According to r2SCAN, RbY2InS4 in P-6m2 has a V/N of 26.5 Å³ per atom.
At the PBEsol level, zincblende ZnS shows a V/N of 19.2 Å³ per atom. Measurements on it find a volume of 20.51 Å³/atom (diffraction).
According to HSE06, Hf3TaO in Pm-3m (+1.5% uniaxial strain along [110]) has a V/N of 17.7 Å³ per atom.
According to PET-OMat-S (machine-learned potential), CsCl2 in C2/m has a V/N of 42.5 Å³ per atom.
At the TM level, ZrNbMoRu in F-43m shows a V/N of 16.8 Å³ per atom.
At the PBEsol level, Lu3NbN4 in Cmmm shows a V/N of 12.1 Å³ per atom.
At the PBEsol level, Na2NiO2 in P-3m1 shows a V/N of 13.6 Å³ per atom. As measured, Na2NiO2 (Cmc21) has a volume of 11.84 Å³/atom (diffraction).
According to HSE06, Pt7Sn in Fm-3m has a V/N of 15.7 Å³ per atom.
At the PET-OMat-S (machine-learned potential) level, YCu3P in P4mm shows a V/N of 15.5 Å³ per atom.
At the r2SCAN+SOC level, Zr3TiBi2As2 in P3m1 shows a V/N of 22.3 Å³ per atom.
At the r2SCAN level, Mo6RuAg in Pm-3 shows a V/N of 15.6 Å³ per atom.
At the HSE06 level, MgHgZn2S4 in R3m (-1.2% biaxial strain in the (0001) plane) shows a V/N of 21.7 Å³ per atom.